Task: estimate the r2SCAN+D3(BJ) result for C22H18O2 in P-1, triclinic (under 2 GPa).
Answer: lowest optical phonon at the zone centre (negative if imaginary) 56.84 cm⁻¹

Task: estimate the r2SCAN+D3(BJ) result for Hf2S5SeTi in Cm, monoclinic (remark: doubtful).
Answer: mean electron effective mass 0.64 electron masses

Task: estimate the r2SCAN result for Ba3HfSb6Zr2 in C2/m, monoclinic.
Answer: density 6.389 g/cm³, mean distance to the nearest neighbour 3.087 Å, lattice constant a 7.579 Å, lattice constant b 13.13 Å, lattice constant c 8.251 Å and β of the conventional cell 107.8 °

Task: estimate the BEEF-vdW result for Bi2O6PbSr in R3, rhombohedral.
Answer: onset of strong absorption (10 per μm) 2.129 eV, reflectance at 589 nm 26.65 %, refractive index at 589 nm 3.073, extinction coefficient at 589 nm 0.412, refractive index at 193 nm 1.554 and extinction coefficient at 193 nm 1.561

Q: What does PET-MAD-S 1.6 (machine-learned potential) give for Ag2Ga2Se3S in Fmm2?
A: The formation energy is -0.42 eV per atom.

Q: What does rVV10 give for rock-salt tin telluride in Fm-3m, cubic (uniaxially strained by -2.4% along [001])?
A: The volume is 32.9 Å³ per atom.
In experiments on unstrained SnTe (Fm-3m), the volume is 31.55 Å³/atom (diffraction).

Q: What does PBEsol give for ordered Sn0.2Si0.8 in I-4m2, tetragonal?
A: The volume is 22.6 Å³ per atom.

Q: What does PET-OMAD-S (machine-learned potential) give for HfN6Sc5 in C2/m, monoclinic (uniaxially strained by -1% along [100])?
A: The energy relative to the unstrained cell is 1.388 meV/atom and the uniaxial stress, positive in tension is -4.014 GPa.

Q: What does PBEsol give for Ca2O6RhZn in C2/m, monoclinic (under 2.5 GPa)?
A: The reflectance at 589 nm is 15.78 %, the refractive index at 589 nm is 1.638, the extinction coefficient at 589 nm is 0.906, the refractive index at 193 nm is 1.667 and the extinction coefficient at 193 nm is 0.749.

Task: estimate the SevenNet-0 (machine-learned potential) result for CaLaBiZrO6 in R3.
Answer: volume 15.5 Å³ per atom

Q: What does rev-vdW-DF2 give for MoReSe8W2 in Imm2, orthorhombic (under biaxial strain of +2% in the (010) plane)?
A: The volume is 21.0 Å³ per atom.

Task: estimate the PET-MAD-S 1.6 (machine-learned potential) result for B5N4P in Imm2, orthorhombic.
Answer: volume 6.9 Å³ per atom